DFT results

Task: estimate the B2GP-PLYP-D3(BJ)//ωB97X-D3(BJ) result for the reaction SnO(OH)(g) + e⁻ → Sn(OH)⁻(g) + O(g) (remark: not checked against measurements).
Answer: 0 K thermochemical threshold energy 2.66 eV

Q: What does ωB97M-V/SMD//B3LYP-D4 with no outer waters give for aqueous [Ce(SO4)(H2O)7]⁺ (dodecahedral, doublet, ligand bound by 1 sulfuryl O; ligand, in any protonation state: sulfate)?
A: The IAO partial charge of Ce is 1.50 e, the IAO charge on the SO4 ligand is -1.52 e, the IAO group charge averaged over the water ligands is 0.15 e, the maximum hydrogen IAO charge is 0.430 e and the atomic spin population of cerium is 1.01.

Task: estimate the a collision-limit estimate on ωB97M(2)//PBE0-D3(BJ) with Lindemann falloff result for the gas-phase reaction AlF3 → AlF2 + F (remark: not checked against measurements).
Answer: lg(k_upper / s⁻¹) at 300 °C, 100 Pa of N2 -43.4

Q: What does HSE06 give for interstitial hydrogen in amorphous indium gallium zinc oxide (In:Ga:Zn = 2:1:3) (number of atoms: 162, sample index: 5, Fermi level: CBM, reference: ½H2) (remark: a learned potential made the glass; not checked against measurements)?
A: The defect formation energy at the lowest-energy site, q = +1 is -1.38 eV, the defect formation energy at the lowest-energy site (q = -1, only the hydride counted for q = -1) is 0.53 eV and the lowest formation energy over all sites for a hydroxyl next to two trapped electrons at charge -1 is 0.35 eV.

Task: estimate the DD-PBE0 on r2SCAN geometries result for Al dissolved interstitially in amorphous silicon nitride SiN:H with 20% H (for q = 0, averaged over cells with only the lowest-energy site of each counted) (remark: not checked against measurements; the glass is a bond-switching model; an electronic state is unsure; charge or spin leaves the guest in some cells; the guest binds to a flaw of the glass in some cells).
Answer: insertion energy relative to an isolated Al atom -3.10 eV

Q: What does rev-vdW-DF2//r2SCAN+rVV10 give for GaEt3 adsorbed on hydroxylated α-Al2O3(0001), with 15.3 bridging OH per nm² (molecular adsorbate, areal density 0.73 nm⁻²) (remark: not checked against measurements)?
A: The adsorption energy, negative when adsorption is favourable is -1.05 eV.

Task: estimate the PBEsol result for the type-B ledge (close-packed, with a triangular microfacet as its riser) on the (111)-oriented surface of CoSi2 (fluorite structure, unreconstructed, terrace ending in a whole Si-Co-Si layer, one layer high, from the vicinal (331) surface with terraces 7.6 Å wide, second lowest-energy edge termination in PBEsol at midway chemical potentials, whose least coordinated atom is Si with 4 neighbours, with 1 more Si atom per period than the crystal and its terraces would have, mean over the Si atoms with 7 neighbours within 2.76 Å).
Answer: displacement u⊥ from the bulk lattice site (normal to the vicinal plane, positive outwards) -0.03 Å and average relative bond-length change Δd/d_bulk -0.6 %

Q: What does rev-vdW-DF2//r2SCAN+rVV10 give for the reaction O-H* + MoCl5 → O-MoCl4* + HCl at a full inhibitor layer of aniline (bound by aniline + OH* → C6H6N* + H2O; 2.7 per nm²), less one molecule per cell, on amorphous MoO3 with 4.1 OH per nm² (a model of molybdenum's native oxide) (1.46 nm² cell) (remark: not checked against measurements; one patch of a glass that a learned potential made; the separated products may be too high)?
A: The ΔE, separated reactants → separated products is -0.50 eV.

Q: What does HSE06 on r2SCAN geometries give for an O atom (bonded to 2 In and 1 Ga; 2.88 Å from the defect) at an O vacancy (charge +2; the missing O was bonded to 1 In and 2 Ga; nearest metals Ga at 1.9 Å, Ga at 2.0 Å, In at 2.4 Å, Ga at 3.3 Å and Ga at 3.5 Å) in a-InGaZnO4 (low density, 4.75 g/cc) (remark: such values missed their lab check; a learned potential made the glass)?
A: The ¹⁷O C_Q is 5.54 MHz.

Q: What does ωB97M-V//ωB97X-D3(BJ) give for the gas-phase dissociative electron attachment e⁻ + ZnBrI → ZnI⁻ + Br (remark: not checked against measurements)?
A: The 0 K thermochemical threshold energy is 1.40 eV.

Q: What does r2SCAN give for Al (Fm-3m) (pulled along [111] under a steady isostatic pressure of 8 GPa, otherwise free to deform, stress and strain zeroed after pressurization)?
A: The transverse strain ε_[1-10] under an applied tensile strain of 15% is -2.6 % and the transverse strain ε_[1-10] under an applied tensile strain of 17.5% is -2.8 %.

Q: What does r2SCAN + defect scattering theory give for Cl in an interstitial position (Cl_i) in Al3Nb (I4/mmm) (Al3Ti-type structure) (remark: not checked against measurements; only the initial slope, as a whole at.% may add far less; may not be converged with the cell's size; another form has nearly the same energy)?
A: The isotropic average of the dilute-limit defect resistivity per at.% is 47.9 μΩ cm per at.%, the dρ_0,a/dc (c → 0) is 35.0 μΩ cm per at.% and the residual resistivity increase per at.% of defects along [001], dilute limit is 73.6 μΩ cm per at.%.

Task: estimate the r2SCAN ΔSCF result for a Hf atom (bonded to 5 O at 2.05 to 2.48 Å and 1 N at 2.33 Å; 1.8 Å from the defect's centre; 2.4 Å into the amorphous HfO2 from the electrode's outer plane) at an O vacancy (2.0 Å into the amorphous HfO2 from the electrode's outer plane) in a stack of non-crystalline HfO2 confined between the (001) faces of two TiN electrodes (remark: atoms' shifts narrowly missed their lab check; one small model of the interface; the stack has a lower, rebuilt form; the oxide's binding energies are probably too high).
Answer: Hf 4f binding energy relative to gas-phase HfF4 (solid referenced to the Fermi level, gas to the vacuum level) -8.78 eV

Task: estimate the ωB97M-V/SMD//B3LYP-D4 result for the process HBr + In(OH)2(SbH2)(H2O) → InBr(OH)2(H2O) + SbH3 in the aqueous phase (1 mol dm⁻³ in pure water, undissociated forms, no explicit solvent) (remark: checked against only a few measurements).
Answer: ΔG_rxn at 25 °C -49.0 kJ/mol and ΔE_elec of reaction -46.6 kJ/mol

Task: estimate the rev-vdW-DF2 result for a 5-atom Sn cluster on α-cristobalite SiO2(101) with 4.9 F per nm² (unreacted with the surface) (remark: the same calculation in r2SCAN+rVV10 missed its lab check; the flat form isn't level).
Answer: energy of the heaped or upright form less the flat-lying form -0.49 eV

Task: estimate the B2GP-PLYP-D3(BJ)//ωB97X-D3(BJ) result for electron-impact cracking of SiH3SiH gas to Si(SiH3)⁺ + H + 2e⁻ (remark: not checked against measurements).
Answer: 0 K thermochemical threshold energy 10.70 eV

Q: What does PW6B95-D3(BJ)//ωB97X-D3(BJ) give for the product complex of the gas-phase ligand exchange IrF6 + SiH2Cl2 → IrHF5 + SiHCl2F (quartet) (remark: not checked against measurements; strong spin-orbit coupling is left out)?
A: The 298 K enthalpy referenced to the isolated reactants is -162.4 kJ/mol.

Task: estimate the transition-state theory with Eckart tunneling on ωB97M-V//ωB97X-D3(BJ) result for the gas-phase reaction Hf(CH3)2Cp2 + C6H5OH → Hf(OC6H5)(CH3)Cp2 + CH4 (second reactant: a molecular model of a phenolic hydroxyl; surface modeled: an oxidised carbon mask, or a resist) (remark: not checked against measurements).
Answer: log10 of the per-collision reaction probability at 100 °C in the high-pressure limit -10.8, log10 of the per-collision reaction probability at 200 °C in the high-pressure limit -10.2, log10 of the per-collision reaction probability at 300 °C in the high-pressure limit -9.8 and log10 of the per-collision reaction probability at 400 °C in the high-pressure limit -9.6

Q: What does transition-state theory on r2SCAN+rVV10 give for the reaction GeH2(g) + Cl* → GeH2Cl* (insertion in a surface bond) at a surface Si atom that is rebonded to a step on Cl-covered Si(001)-2×1 with rebonded SB steps (4.73 nm² cell) (remark: not checked against measurements)?
A: The log k (base 10, s⁻¹) referenced to the adsorbed state, T = 800 °C is 7.7 and the log k (base 10, s⁻¹) referenced to the adsorbed state, T = 1000 °C is 8.6.

Q: What does r2SCAN+rVV10 give for Al-doped antipolar orthorhombic Pbca HfO2 with 6.25% Al on the cation sites and 1.56% charge-compensating O vacancies on the O sites (epitaxially strained to the (001) plane of the polar phase at -2% biaxial strain, in its own lowest-energy orientation, single Hf30Al2O63 SQS)?
A: The Al effective coordination number is 5.6, the average bond distance of Al to its bonded neighbors is 1.962 Å, the Hf effective coordination number is 6.7, the average bond distance of Hf to its bonded neighbors is 2.127 Å, the O effective coordination number is 3.4 and the average bond distance of O to its bonded neighbors is 2.114 Å.

Task: estimate the PBEsol on rescaled r2SCAN geometries result for (10-10) cleavage with H occupying interstitial sites on the fracture plane in Si3N4 (P63/m) (beta-Si3N4 lattice, H sheet density of 4.53 per nm², i.e. 1 per 2D primitive cell, cell with no net charge, parted where the atomic layers are 1.24 Å apart, both halves ending in Si) (remark: not checked against measurements; may be of another magnetic state).
Answer: change in rigid work of separation per H atom relative to the pure crystal -1.99 eV, maximum traction under rigid separation (estimated at the r2SCAN peak-traction opening) 47.1 GPa and relative change in cohesive strength vs. the pure crystal (estimated at the r2SCAN peak-stress separation) -12.4 %

Q: What does r2SCAN+rVV10 give for a substrate-free HfO2 film 6 cation layers thick, cut parallel to the (100) plane of the monoclinic P21/c crystal (equilibrium in-plane lattice, per-area values based on the as-cut area, adsorbate-free) (remark: not checked against measurements; the k-mesh can miss a band edge)?
A: The energy from the valence band maximum to the vacuum level (average of both surfaces) is 7.58 eV, the electron affinity E_vac − EC (avg. of both sides) is 3.38 eV and the theoretical E_gap (counting any surface states) is 4.19 eV.

Q: What does ωB97X-D3(BJ) give for gaseous Re(O)H⁻ (quartet, anion of: hydridooxorhenium)?
A: The harmonic vibrational frequency of mode 1 of 3 (ascending order) is 504 cm⁻¹, the harmonic vibrational frequency of mode 2 of 3 (ascending order) is 936 cm⁻¹ and the harmonic vibrational frequency of mode 3 of 3 (ascending order) is 1870 cm⁻¹.

Q: What does optB88-vdW//rev-vdW-DF2 give for scission of surface-bound IrO(CH2CHCHCH2) into surface-bound IrO and CH2CHCHCH2 on Ir(111) (remark: the same calculation in rev-vdW-DF2 missed its lab check)?
A: The energy barrier for the surface reaction from the adsorbed initial state is 0.62 eV.

Q: What does r2SCAN+rVV10 on rescaled PBEsol geometries give for the (0001) surface plane of Co (P63/mmc) (no reconstruction) (remark: not checked against measurements)?
A: The E_vac − EF is 5.08 eV.
Experimentally, Co (hcp, P63/mmc) has a work function of 5.1 eV ((0001) face, 300 K, photoemission).

Q: What does HSE06 give for N replacing O next to C replacing O (NO–CO) in cubic In2O3 (ground-state configuration in each charge state) (remark: not checked against measurements)?
A: The ΔEf (q = +3, EF = E_VBM) at a hydrostatic volume change ΔV/V0 = -1.5% is 206 meV, the ΔEf (q = +3, EF = E_VBM) at a hydrostatic volume change ΔV/V0 = +1.5% is -216 meV, the change in defect formation energy at -2% biaxial strain in the (001) plane, most favorable orientation, charge state +3, Fermi level at the VBM is 343 meV, the change in defect formation energy at +2% biaxial strain in the (001) plane, most favorable orientation, charge state +3, Fermi level at the VBM is -253 meV, the formation energy at -1% strain under [110] uniaxial stress relative to the unstrained crystal, charge state +3, energetically most favourable orientation, Fermi level at the valence band maximum is 39 meV and the formation energy at +1% strain under [110] uniaxial stress relative to the unstrained crystal, charge state +3, energetically most favourable orientation, Fermi level at the valence band maximum is -68 meV.

Task: estimate the r2SCAN+rVV10//rev-vdW-DF2 result for the reaction AlH(N(CH3)2)2* → AlH(N(CH3)2)* + N(CH3)2* on Al-terminated θ-CuAl2(001) (remark: this method puts whole depositions too far uphill).
Answer: ΔEr (each adsorbed species calculated separately) 0.24 eV

Q: What does HSE06 ΔSCF on r2SCAN geometries give for Sb on Hf's site in HfZrO4 (Pc) (polar orthorhombic phase, Hf and Zr in alternate (001) planes, charge +1, atom: Hf with 7 O at 2.02 to 2.40 Å, 3.5 Å from the defect) (remark: such values missed their lab check, which had only other elements; the frozen core may make Hf's shifts 10 to 20% too large)?
A: The Hf 4f XPS chemical shift relative to the defect-free host is 0.21 eV.

Q: What does r2SCAN give for W replacing Al (WAl) in wurtzite AlN (P63mc) (charge state +3)?
A: The average net Bader charge of 4 nitrogen atoms at a distance of 1.9 Å from the defect centre is -1.89 e, the net atomic charge from Bader analysis for one N atom 3.0 Å from the center of the defect is -2.38 e, the average net Bader charge of 3 aluminum atoms at a distance of 3.1 Å from the defect centre is 2.40 e and the average net Bader charge of 7 aluminum atoms at a distance of 3.2 Å from the defect centre is 2.40 e.

Q: What does PBEsol give for Pb-doped anatase TiO2 with 1 Pb substituting for Ti and 1 oxygen vacancy per 8 formula units (stress-free Cm phase, most stable arrangement tested, ideal anatase frame with a ≤ b) (remark: not checked against measurements; the anatase cell is partly reconstructed; an anion lies between two sites, so this means little; includes local shifts around the defects)?
A: The average polar displacement of Ti along a is 0.000 Å, the average b-axis polar displacement of titanium atoms is 0.145 Å and the mean Ti polar displacement along the c axis is 0.145 Å.

Q: What does a collision-limit estimate on ωB97M(2)//PBE0-D3(BJ) give for the gas-phase reaction PbBr → Pb + Br (remark: not checked against measurements; spin-orbit coupling is treated only roughly)?
A: The upper bound on log10(k∞/s⁻¹) at 200 °C is -14.9, the upper bound on log10(k∞/s⁻¹) at 300 °C is -10.0 and the upper bound on log10(k∞/s⁻¹) at 400 °C is -6.4.

Q: What does ωB97M-V//ωB97X-D3(BJ) give for the gas-phase unimolecular decomposition of the W(CO)4 cation to the W(CO)3 cation and neutral CO (remark: not checked against measurements; far from the other functionals)?
A: The energy of dissociation at 0 K is 1.73 eV.